DFT results

| formula | symmetry | method | remark | result | measured |
|---|---|---|---|---|---|
| ordered ZnGa0.5Al0.5 | C2/m, no. 12 | MACE-MPA-0 (machine-learned potential) | doubtful: it relaxed to a cell whose proportions differ from the given one's by over 8% | formation energy from the elements 0.03 eV atom⁻¹ | - |
| Zr2Si | I4/mcm | WC | - | electronic density of states near the Fermi level (within about 0.4 eV) 0.614 states/eV per atom | - |
| 3R-InCuO2 | - | PBEsol+U | doubtful | m_h* (harmonic average over directions) 1.984 mₑ | - |
| orthorhombic TiNiSi | Pnma | r2SCAN meta-GGA | - | unit cell dimension a 6.127 Å; b-axis length 3.642 Å; cell length c 6.968 Å; mass per unit volume 5.752 g/cm^3; mean nearest-neighbour distance 2.384 Å; average distance between Si and its 9 nearest neighbours 2.471 Å | a = 6.139 Å (powder, Guinier X-ray diffraction, on the paper's own axes) |